Q: What does SOGGA give for CsCl-type AuMg (+2.25% biaxial strain in the (001) plane, other dimensions held)?
A: The DOS within ~0.2 eV of EF is 0.288 states/eV per atom, the Fermi-surface average of vF is 13.30 10⁵ m/s, the strain-induced change in total energy is 9.643 meV per atom and the ⟨σ∥⟩ (tension positive) is 3.911 GPa.

Task: estimate the HSE06 hybrid DFT result for NbSi (Pm-3m, no. 221).
Answer: DOS within ~0.2 eV of EF 0.595 states/eV per atom and Fermi-surface average of vF 5.919 10⁵ m/s

Q: What does DFT-LDA give for BaPtSn2 (R-3m, no. 166)?
A: The DOS within ~0.2 eV of EF is 0.380 states/eV per atom and the Fermi-surface average of vF is 6.685 10⁵ m/s.

Task: estimate the r2SCAN+D3(BJ)-ATM result for Hf2IrRh (Fm-3m, no. 225) (on the lattice of Y2IrRh).
Answer: DOS within ~0.2 eV of EF 0.864 states/eV per atom and Fermi-surface average of vF 4.562 10⁵ m/s

Task: estimate the r2SCAN+D3(BJ) result for IrIn6 (P4/mmm, no. 123) (-3% biaxial strain in the (001) plane, other dimensions held).
Answer: DOS within ~0.2 eV of EF 0.437 states/eV per atom, strain-induced change in total energy 21.25 meV per atom and ⟨σ∥⟩ (tension positive) -5.248 GPa

Task: estimate the HSEsol result for NbAl (P2_1/m, no. 11).
Answer: DOS within ~0.2 eV of EF 0.384 states/eV per atom and Fermi-surface average of vF 5.493 10⁵ m/s

Task: estimate the WC result for Ti2MoGa (P4/mmm, no. 123) (on the lattice of Ti2MoAl).
Answer: DOS within ~0.2 eV of EF 0.674 states/eV per atom and Fermi-surface average of vF 3.538 10⁵ m/s

Task: estimate the DFT (PBEsol) result for La5Ag (P4/mmm, no. 123).
Answer: DOS within ~0.2 eV of EF 1.355 states/eV per atom, shear modulus (VRH average) 19.23 GPa, aggregate Young's modulus Y (VRH) 47.96 GPa, elastic stiffness constant C11 57.52 GPa, elastic stiffness constant C12 13.86 GPa and elastic stiffness constant C13 24.53 GPa

Q: What does DFT (PBEsol) give for Rh3Sn (I4/mmm) (-2% biaxial strain in the (100) plane)?
A: The DOS within ~0.2 eV of EF is 1.301 states/eV per atom, the Fermi-surface average of vF is 2.041 10⁵ m/s, the strain-induced change in total energy is 12.64 meV per atom and the ⟨σ∥⟩ (tension positive) is -7.022 GPa.

Task: estimate the OFR2 result for CuRh2Al (Fm-3m).
Answer: DOS within ~0.2 eV of EF 0.976 states/eV per atom and Fermi-surface average of vF 3.513 10⁵ m/s

Q: What does WC give for Pd (Fm-3m, no. 225)?
A: The DOS within ~0.2 eV of EF is 2.226 states/eV per atom and the Fermi-surface average of vF is 2.933 10⁵ m/s.

Task: estimate the r2SCAN meta-GGA result for L10 FePt (P4/mmm, no. 123) (+2% uniaxial strain along [100]).
Answer: DOS within ~0.2 eV of EF 0.646 states/eV per atom, Fermi-surface average of vF 5.051 10⁵ m/s, spin polarization P close to the Fermi level -59.76 %, highest spin magnetic moment among all atomic sites 3.317 μ_B, strain-induced change in total energy 5.105 meV per atom and σ (uniaxial, tension positive) 5.154 GPa
Experimentally, FePt (P4/mmm) has an ordered moment of 2.8 μB (for Fe, by neutron diffraction, on a bulk sample).

Task: estimate the vdW-DF-cx result for YZrZnCd (I4/mmm, no. 139).
Answer: DOS within ~0.2 eV of EF 0.949 states/eV per atom

Q: What does DFT-LDA give for MgRhZn (I4mm)?
A: The DOS within ~0.2 eV of EF is 0.257 states/eV per atom, the Fermi-surface average of vF is 7.440 10⁵ m/s, the isotropically averaged Drude plasma energy is 5.253 eV, the ħω_p,ab is 4.660 eV, the c-axis unscreened plasma energy is 6.273 eV and the direction-averaged resistivity scaling figure of merit (ρ0λ) is 13.91 10⁻¹⁶ Ω m².

Task: estimate the BLYP result for ε-Ti2N (P42/mnm) (+0.75% uniaxial strain along [110]).
Answer: DOS within ~0.2 eV of EF 0.506 states/eV per atom

Q: What does HSE06 hybrid DFT give for Zr6AuAg (Pm-3, no. 200)?
A: The DOS within ~0.2 eV of EF is 0.754 states/eV per atom.

Task: estimate the r2SCAN+SOC result for Hf2Ta2C3 (I4/mmm, no. 139).
Answer: DOS within ~0.2 eV of EF 0.495 states/eV per atom

Task: estimate the DFT (PBEsol) result for NbIr (P2/m, no. 10).
Answer: DOS within ~0.2 eV of EF 0.991 states/eV per atom

Task: estimate the HISS result for Hf5Hg (P4/mmm).
Answer: DOS within ~0.2 eV of EF 0.859 states/eV per atom

Q: What does r2SCAN meta-GGA give for Na2MoBr6 (R-3, no. 148) (-1.5% uniaxial strain along [11-20])?
A: The DOS within ~0.2 eV of EF is 0.382 states/eV per atom, the spin polarization P close to the Fermi level is 100 % and the highest spin magnetic moment among all atomic sites is 1.685 μ_B.

Task: estimate the DFT (PBEsol) result for CuGaW2O6 (R3, no. 146) (+1.6% biaxial strain in the (0001) plane).
Answer: DOS within ~0.2 eV of EF 0.532 states/eV per atom, strain-induced change in total energy 4.979 meV per atom and ⟨σ∥⟩ (tension positive) 4.578 GPa

Q: What does HSE06 hybrid DFT give for V3Mo2 (R-3m, no. 166)?
A: The DOS within ~0.2 eV of EF is 0.555 states/eV per atom, the shear modulus (VRH average) is 85.39 GPa, the aggregate Young's modulus Y (VRH) is 228.7 GPa, the elastic stiffness constant C11 is 355.0 GPa, the elastic stiffness constant C12 is 189.4 GPa and the elastic stiffness constant C13 is 189.8 GPa.

Task: estimate the rev-vdW-DF2 result for HfRhPdCu (Pmmm, no. 47).
Answer: DOS within ~0.2 eV of EF 0.202 states/eV per atom and Fermi-surface average of vF 3.656 10⁵ m/s

Q: What does DFT (PBEsol) give for TaZn2 (Immm, no. 71) (on the lattice of TaPd2)?
A: The DOS within ~0.2 eV of EF is 0.902 states/eV per atom, the Fermi-surface average of vF is 3.316 10⁵ m/s, the isotropically averaged Drude plasma energy is 4.909 eV and the direction-averaged resistivity scaling figure of merit (ρ0λ) is 8.375 10⁻¹⁶ Ω m².